{"compound": "tetragonal AlGa6Mg", "space_group": "P4/mmm, #123", "system": "under 2.5 GPa pressure", "method": "DFT-HSE06", "volume [Å³/atom]": 17.3}
{"compound": "rhombohedral HgNa", "space_group": "R-3m, #166", "system": "under 4 GPa pressure", "experiment": "HgNa (Cmcm) at ambient pressure: volume 25.26 Å³/atom (diffraction)", "method": "DFT (LDA)", "volume [Å³/atom]": 20.8}
{"compound": "Sc6TeSe", "space_group": "Amm2", "method": "DFT-r2SCAN", "volume [Å³/atom]": 22.5}
{"compound": "CsKH2I4", "space_group": "I422", "method": "TPSSh", "volume [Å³/atom]": 41.8}
{"compound": "monoclinic Nb2FeS6", "space_group": "Cm, #8", "system": "Cm configuration, 67% heteroatomic pairs", "method": "r2SCAN+rVV10", "volume [Å³/atom]": 18.3}
{"compound": "monoclinic lithium metagermanate (Li2GeO3)", "space_group": "Cc, #9", "experiment": "Li2GeO3 (Cmc21): volume 10.66 Å³/atom (diffraction)", "method": "DFT-r2SCAN", "volume [Å³/atom]": 10.5}
{"compound": "MgGaAlSe2STe", "space_group": "P1", "method": "DFT-r2SCAN", "volume [Å³/atom]": 26.4}
{"compound": "monoclinic Ag5Se2Cl", "space_group": "C2/m, #12", "system": "biaxially strained by +2.4% in the (001) plane", "method": "DFT-r2SCAN", "volume [Å³/atom]": 21.8}